Calculated properties

With HSE, we obtain for rhombohedral CdCl2 (#166) a computed electronic band gap of 5.11 eV. When it is measured, the band gap is 6.4 eV (single crystal, near-normal-incidence reflectance). Calculations on cubic Cu3Pt (#221) with B3LYP yield an E_f of -0.20 eV per atom. When Cu3Pt (Pm-3m) is measured, the formation enthalpy is -43.19 kJ/mol (powder, direct synthesis calorimetry). With optB86b-vdW, we obtain for cubic Ga4Mn (#229) (remark: in its own antiferromagnetic order) a total magnetic moment per atom of 0.00 μB/atom. With PBE+D3, we obtain for C15 Pt2Gd a spin contribution to the Gd magnetic moment of 6.94 μB. Calculations on monoclinic Hg3Tl2S4 (#15) with LAK yield an E_f of -0.26 eV per atom. With r²SCAN, we obtain for alpha-Zn3P2 an E_f of -0.27 eV per atom. In the lab, it shows a formation enthalpy of -159 kJ/mol (tetragonal, 298 K). With LAK, we obtain for C15 NbCr2 (Fd-3m) (remark: in its own antiferromagnetic order) a total magnetic moment per atom of 0.00 μB/atom. With rVV10, we obtain for ThOTe (P4/nmm) a volume of 22.6 Å³ per atom. Experiment gives it a volume of 21.47 Å³/atom (diffraction). Calculations on orthorhombic MnBaF4 (#36) with AM05 yield a bulk modulus B of 55 GPa. With r²SCAN+rVV10, we obtain for AuCu3-type Pd3Y a length of lattice vector a of 4.076 Å. Experiment gives Pd3Y (Pm-3m) a = 4.061 Å (diffraction). With GGA-PBEsol, we obtain for KYbSiS4 (P21) a b-axis lattice constant of 6.415 Å, a cell parameter along the c axis of 8.577 Å and a ∠(a, c) of 107.83 °. Experimentally, it has a = 6.316, b = 6.557, c = 8.571 Å (single crystal, 298 K, single-crystal X-ray diffraction, on the paper's own axes). With vdW-DF-cx, we obtain for rock-salt EuO an E_f of -3.00 eV per atom. When EuO (Fm-3m) is measured, the formation enthalpy is -592 kJ/mol (298 K). Calculations on normal spinel Al2MgO4 (with r2SCAN cell and atomic positions) with G0W0 and the Bethe-Salpeter equation, for the lowest exciton, which may be dark or indirect yield a computed Eg,opt of 8.17 eV. Calculations on tetragonal FeSb2O4 (#135) with r²SCAN0 yield a volume of 15.6 Å³ per atom. Experiment gives it a volume of 15.60 Å³/atom (diffraction). With B3LYP, we obtain for rhombohedral Cr2Sr3O8 (#166) a computed minimum direct band gap of 2.54 eV. Calculations on rhombohedral Th3N4 (#166) with MACE-MPA-0 (a learned potential that was trained on PBE), at its own relaxed structure and not DFT's yield a volume of 17.1 Å³ per atom. In experiments on it, the volume is 16.96 Å³/atom (diffraction). With HSEsol, we obtain for tetragonal ZrO2 (#137) a static relative permittivity of 38.4. In the lab, it shows a static permittivity of 26 (tetragonal, ceramic, 298 K, at 100 kHz). With PET-OMat, harmonic, on a structure that the potential relaxed and DFT didn't, we obtain for 1T-PtS2 (remark: without LO-TO splitting) an ω_max(Γ) of 327 cm-1. Measurements on PtS2 (P-3m1) find a highest zone-centre phonon of 343 cm⁻¹ (film, Raman). Calculations on tetragonal InLa4SbS9 (#92) with revPBE+D3 yield a length of lattice vector a of 10.122 Å and a cell parameter along the c axis of 28.079 Å. Measurements on it find a = 10.273, c = 28.312 Å (293 K, diffraction). With r²SCAN+rVV10, corrected for spin-orbit coupling, we obtain for orthorhombic SnSr2S3F2 (#62) an E_f of -2.47 eV per atom. With optB88-vdW, we obtain for orthorhombic ZnSb (Pbca) a length of lattice vector a of 6.313 Å, a b-axis lattice constant of 7.793 Å and a cell parameter along the c axis of 8.181 Å. As measured, ZnSb (Pbca) has a = 6.205, b = 7.746, c = 8.103 Å (orthorhombic ZnSb, 300 K, powder XRD, on the paper's own axes). With BEEF-vdW, we obtain for scheelite-type WBaO4 a C33 of 72.7 GPa, a C44 of 24.8 GPa and a C66 of 28.6 GPa. With r²SCAN, we obtain for orthorhombic CuCs2Cl4 (#62) a C33 of 24.6 GPa, a C44 of 1.5 GPa and a C66 of 3.8 GPa. Calculations on cubic RhHo (#221) with HSE06+D3 (remark: 4f moments left out) yield a spin contribution to the Rh magnetic moment of 0.00 μB.